Computed values

GeZnO₂ (space group No. 166) / DFT-PBE / formation energy -0.93 eV per atom
Al₆NiCoRu (space group No. 156) / DFT-PBE / density of states within about 0.2 eV of the Fermi level 0.530 states/eV per atom
Pb3ZrTi2O9 (space group Pm) / DFT-PBEsol / volume 13.2 Å³ per atom
Ag2CoAl (space group P4/mmm) / DFT-r2SCAN / mean Fermi velocity 3.331 10⁵ m/s
TaTiGaO₆ (space group No. 102), at 2.5 GPa / r²SCAN0 / computed band gap 4.55 eV
monoclinic HfO₂ (space group No. 14) / DFT (LDA) / computed band gap 3.95 eV; vs expt.: band gap = 5.7 eV (monoclinic)
HgPbTe₂ (space group No. 166) / SCAN / density of states within about 0.2 eV of the Fermi level 0.351 states/eV per atom / mean Fermi velocity 7.599 10⁵ m/s
Au4N3Br2Cl (space group C2), -1.5% uniaxial strain along [100] / DFT-PBE / computed band gap 0.00 eV
Tl2NiPbTe4 (space group I-42m) / PET-OMat-S (machine-learned potential) / formation energy -0.13 eV per atom
SnSi₃C₂Ge₂ (space group No. 6), -1.6% (010) biaxial strain / DFT-PBE / density of states within about 0.2 eV of the Fermi level 0.045 states/eV per atom
Sr2HfPbO6 (space group Fm-3m) / optB88-vdW / electron effective mass 0.33 electron masses
GaCu₂YO₄ (space group No. 164), lattice fixed to that of ScCu₂GaO₄ / DFT-PBEsol / shear modulus (Hill average) 24.77 GPa / Young's modulus (Hill average) 71.32 GPa / elastic constant C11 234.9 GPa / elastic constant C12 130.2 GPa / elastic constant C13 167.6 GPa
ZrHfGe₂O₈ (space group No. 119) / DFT (LDA) / hole mass (harmonic mean over directions) 2.337 m_e
Pb₃C₂Ge (space group No. 186) / DFT (LDA) (remark: doubtful: it includes the strain energy of another functional's geometry) / formation energy 1.25 eV per atom
TiLaO₃ (space group No. 156), lattice fixed to that of LaYO₃ / DFT-PBE / density of states within about 0.2 eV of the Fermi level 0.767 states/eV per atom / spin polarisation near the Fermi level 94.13 % / largest spin moment on one atom 0.773 μB; vs expt.: unstrained TiLaO3 (Pnma): ordered moment = 0.45 μB (for Ti, 10 K, G-type antiferromagnet, powder neutron diffraction)
Ni₆FePt (space group No. 225) / LDA (VWN) / density of states within about 0.2 eV of the Fermi level 1.170 states/eV per atom / spin polarisation near the Fermi level -66.43 % / largest spin moment on one atom 2.932 μB
ordered PtS₀.₅Se₁.₅ (space group No. 10) / rev-vdW-DF2 / density of states within about 0.4 eV of the Fermi level 0.272 states/eV per atom
Co₂Mo (space group No. 227), -2.4% (001) biaxial strain / DFT-PBEsol / density of states within about 0.2 eV of the Fermi level 1.667 states/eV per atom / spin polarisation near the Fermi level -14.25 % / largest spin moment on one atom 0.445 μB / mean in-plane stress, positive in tension -12.49 GPa
VTiGe₂ (space group No. 47), at 1.5 GPa / DFT-PBEsol / volume 14.6 Å³ per atom
CuAgS (space group No. 63) / DFT (LDA) / volume 17.0 Å³ per atom; vs expt.: volume = 18.00 Å³/atom (diffraction)
CuAlPt2F12 (space group P-1) / DFT-PBEsol / computed band gap 0.73 eV
NaCl-type NaI, +0.8% (110) biaxial strain / PW91 / volume 35.1 Å³ per atom; vs expt.: unstrained NaI (Fm-3m): volume = 33.90 Å³/atom (diffraction)
MgI₂, 2D sheet / DFT-PBE / lowest optical phonon at the zone centre (negative if imaginary) 60.90 cm⁻¹
MoAl3 (space group P4/mmm) / revTPSS / density of states within about 0.2 eV of the Fermi level 0.523 states/eV per atom / mean Fermi velocity 5.704 10⁵ m/s
ordered Sb₂Se₀.₅Te₂.₅ (space group No. 12), -1% uniaxial strain parallel to [100] / DFT (LDA) / volume 29.9 Å³ per atom
Ba2Zr2Ni3O8 (space group I4/mmm) / DFT-PBEsol / volume 13.6 Å³ per atom
AlKNa₂F₆ (space group No. 225) / DFT-PBE / computed band gap 5.19 eV
YPtSb (space group F-43m) / PBE0 / computed band gap 1.58 eV; vs expt.: band gap = 0.16 eV (high-temperature resistivity)
SbGaN₂ (space group No. 156) / DFT-PBE (remark: doubtful) / lattice constant c 7.370 Å
alpha-LiFeO2-type InLiO₂, -3% (001) biaxial strain / WC / computed smallest direct gap 2.570 eV
ordered Cd₀.₅Zn₀.₅Te (space group No. 156) / DFT-PBEsol / volume 31.1 Å³ per atom
L12 Ni3Fe (space group Pm-3m) / DFT-PBE / formation energy -0.10 eV per atom